{"compound": "ScNbO4", "space_group": "P-421m", "system": "no spin", "method": "r²SCAN", "density [g/cm³]": 4.71, "cohesive energy [eV/atom]": 6.97}
{"compound": "tetragonal Sr6PbFe4O10Cl6", "space_group": "No. 115", "system": "carriers: holes", "method": "HSE", "remark": "without spin-orbit coupling", "hole mass in HSE06, in the lightest direction [mₑ]": 0.33, "assured density-of-states mass of the holes in HSE06 [mₑ]": 0.88, "complexity factor of the holes in HSE06": 2.4, "assured complexity factor of the holes in HSE06": 2.4, "least vertical distance from the holes' band to the next, near its edge, in HSE06 [eV]": 0.98}
{"compound": "triclinic Cs4NiVO6", "space_group": "No. 2", "method": "r2SCAN+U", "remark": "the magnetic order is undecided", "largest atomic moment [μB]": 0.85, "magnetisation [T]": 0.04, "lead of parallel spins over the best other order [meV per magnetic atom]": 0.0}
{"compound": "KTaO3", "space_group": "Pm-3m", "method": "DD-RSH-CAM with spin-orbit coupling", "calculated excess of the least direct gap over the band gap by DD-RSH-CAM [eV]": 0.62}
{"compound": "Cu3Sn", "space_group": "I4/mmm", "method": "r²SCAN", "shear modulus [GPa]": 41, "Young's modulus [GPa]": 112, "observed": "Cu3Sn (Pmmn): shear modulus = 41.69 GPa (293 K, from Young's modulus and Poisson's ratio measured in compression); Cu3Sn (phase not stated): Young's modulus = 133 GPa (296 K)"}
{"compound": "orthorhombic Cs2HgGeTe4", "space_group": "No. 70", "method": "r2SCAN+rVV10", "energy of formation [eV per atom]": -0.6}
{"compound": "orthorhombic Ag4Au3Cd4", "space_group": "No. 71", "method": "r²SCAN", "net moment [μB per atom]": 0.0}
{"compound": "Pb2MoO4", "space_group": "P21/c", "method": "r2SCAN+U", "calculated band gap [eV]": 1.4}
{"compound": "rhombohedral ordered MoTe1.25Se0.75", "space_group": "No. 160", "method": "r2SCAN+rVV10", "energy of formation [eV per atom]": -0.5}
{"compound": "rhombohedral CsNbO3", "space_group": "No. 148", "system": "temperature: 300", "method": "HSE", "lattice thermal conductivity in its best direction at 300 K by the Boltzmann equation in HSE06 [W/(m K)]": 2.62, "mean lattice thermal conductivity with one isotope of each element at 300 K by the Boltzmann equation in HSE06 [W/(m K)]": 1.96, "share of the heat-carrying phonons' scattering that is by four-phonon collisions at 300 K by the Boltzmann equation in HSE06 [%]": 11.9, "free path beyond which half of the heat is carried at 300 K by the Boltzmann equation in HSE06 [nm]": 4.2, "lattice thermal conductivity along a at 300 K by the Boltzmann equation in HSE06 [W/(m K)]": 2.62, "lattice thermal conductivity along b at 300 K by the Boltzmann equation in HSE06 [W/(m K)]": 2.62}
{"compound": "trigonal Li6Zn5Mo11N22", "space_group": "No. 156", "method": "r2SCAN+rVV10", "contrast of the reflectance between polarisations at 633 nm [points]": 10}
{"compound": "triclinic Na5Ge2Se5", "space_group": "No. 2", "method": "HSE", "calculated band gap [eV]": 2.1}
{"compound": "CdZnO2", "space_group": "Pmn21", "system": "(010) surface", "method": "r²SCAN", "surface energy [J/m²]": 1.0}
{"compound": "monoclinic TeS2O8", "space_group": "No. 15", "method": "r2SCAN+rVV10", "volume [Å³ per atom]": 13}
{"compound": "ordoñezite (ZnSb2O6)", "method": "HSE", "net moment [μB per atom]": 0.0}
{"compound": "monoclinic ordered Sc0.125Ga0.875N", "space_group": "No. 8", "method": "r²SCAN", "volume [Å³ per atom]": 12}
{"compound": "Sc2Ge2O7", "space_group": "Fd-3m", "method": "r2SCAN+rVV10", "density [g/cm³]": 5.23, "energy above competing phases [meV/atom]": -27, "cohesive energy [eV/atom]": 6.17}
{"compound": "monoclinic Cd2Si3Se7S", "space_group": "No. 8", "method": "HSE", "calculated least direct gap [eV]": 3.28}
{"compound": "Fe2Co", "space_group": "P4/mmm", "method": "r²SCAN", "shear modulus [GPa]": 107, "Young's modulus [GPa]": 271}
{"compound": "rhombohedral ordered IrSb2.25As0.75", "space_group": "No. 146", "method": "r²SCAN", "energy of formation [eV per atom]": -0.4}
{"compound": "triclinic TaSbO5", "space_group": "No. 2", "method": "r²SCAN", "density [g/cm³]": 7.68, "energy above competing phases [meV/atom]": -25, "cohesive energy [eV/atom]": 5.77}
{"compound": "trigonal SrZn2Al2Ge2", "space_group": "No. 164", "method": "r²SCAN", "energy of formation [eV per atom]": -0.2}
{"compound": "rhombohedral Ba2Ge4Te3Se7", "space_group": "No. 155", "system": "temperature: 300", "method": "Boltzmann equation in r2SCAN+rVV10", "mean lattice thermal conductivity in r2SCAN with dispersion forces at 300 K [W/(m K)]": 0.23, "lattice thermal conductivity in its worst direction at 300 K by the Boltzmann equation in r2SCAN [W/(m K)]": 0.22, "ratio of the best direction's lattice thermal conductivity to the worst's at 300 K by the Boltzmann equation in r2SCAN": 1.08, "mean width of the phonons, as a share of their frequency, at 300 K by the Boltzmann equation in r2SCAN [%]": 6.46, "share of the lattice thermal conductivity that is tunnelling between modes at 300 K by the Boltzmann equation in r2SCAN [%]": 59.61}
{"compound": "hexagonal Pb3Cd2O8(0001) slab", "space_group": "No. 186", "method": "r²SCAN", "remark": "may be polar", "surface energy [J/m²]": 0.6}